Computed values

GaCsTe<sub>3</sub> in P2<sub>1</sub>/c | HSE06 | calculated energy gap 2.02 eV
Tl4BaTe3 in I4/mcm | r2SCAN+rVV10 | calculated energy gap 0.64 eV
TaKN<sub>2</sub> in I-42d | r2SCAN+rVV10 | calculated energy gap 3.06 eV [measured: TaKN2 (Pbca): band gap = 2.5 eV (powder, diffuse reflectance)]
Cu<sub>2</sub>BaO<sub>2</sub> in I4<sub>1</sub>/amd | HSE06 | calculated energy gap 2.58 eV
Li<sub>2</sub>NaSb in Fm-3m | PBE | calculated energy gap 0.69 eV
Mn<sub>2</sub>Y<sub>3</sub>K<sub>2</sub>Te<sub>8</sub> in P-3m1 | PBE | calculated energy gap 0.00 eV
KRhSn2S6 in P-31m | HSE06 | calculated energy gap 2.91 eV
Rb(ClO4)Ne in P63mc | DD-r2SCANH with spin-orbit coupling | calculated energy gap 11.25 eV
Mn3SiC in I4/mcm | LDA | calculated energy gap 0.00 eV
Se in C2/c | HSE06 | calculated energy gap 0.66 eV [measured: Se (gray, helical chains, P3121): band gap = 1.84 eV]
CsCdAuS2 in Cccm | HSE06 | calculated energy gap 3.09 eV [measured: CsCdAuS2 (orthorhombic): band gap = 3.06 eV]
Al<sub>2</sub>TlSbO<sub>6</sub> in C2/m | r2SCAN+rVV10 | calculated energy gap 3.88 eV
AlTh<sub>6</sub>Ge<sub>2</sub> in I4/mcm | r²SCAN | calculated energy gap 0.00 eV
HgCsCl<sub>3</sub> in P4/mmm | r2SCAN+rVV10 | calculated energy gap 2.13 eV
CuBaLi<sub>3</sub>Se<sub>3</sub> in R3m | HSE06 | calculated energy gap 2.35 eV
Ag<sub>3</sub>AsS<sub>4</sub> in I-42m | r2SCAN+rVV10 | calculated energy gap 0.76 eV
CuFe<sub>2</sub>Ge in F-43m | r²SCAN | calculated energy gap 0.00 eV
AlBaSi in P-6m2 | r2SCAN+rVV10 | calculated energy gap 0.00 eV
ZrBe in Cmcm | PBE | calculated energy gap 0.00 eV
RbTcF4 in C2/c | PBE0 | calculated energy gap 5.22 eV
cubic LaAlO3 in Pm-3m | DD-r2SCANH with spin-orbit coupling | calculated energy gap 5.76 eV [measured: LaAlO3 (amorphous): band gap = 5.6 eV]
Sc2BeB5 in R-3m | PBE | calculated energy gap 0.00 eV
KCdAu<sub>3</sub>C<sub>6</sub>N<sub>6</sub> in P312 | r2SCANh | calculated energy gap 3.07 eV
Cs<sub>4</sub>O<sub>4</sub>C in Cmc2<sub>1</sub> | r²SCAN | calculated energy gap 1.88 eV
AgLu<sub>17</sub>Sr<sub>6</sub>O<sub>32</sub> in Pm | PBE0 | calculated energy gap 5.63 eV
AcF<sub>3</sub> in P6<sub>3</sub>/mmc | HSE06 | calculated energy gap 9.10 eV
Ni<sub>3</sub>P<sub>4</sub>S<sub>2</sub> in P2<sub>1</sub>/c | HSE06 | calculated energy gap 2.15 eV
AgSr<sub>2</sub>O<sub>2</sub>I in R-3m | HSE06 | calculated energy gap 3.79 eV
Ba<sub>5</sub>As<sub>2</sub>Te<sub>2</sub> in C2/m | HSE06 | calculated energy gap 1.50 eV
Si<sub>2</sub>As<sub>2</sub>Se<sub>7</sub> in Imm2 | HSEsol | calculated energy gap 2.29 eV
Pt<sub>2</sub>ScLu in Fm-3m | r²SCAN | calculated energy gap 0.00 eV
K2TiO3 (potassium metatitanate) in Cmcm, #63 | HSE06 | calculated energy gap 5.19 eV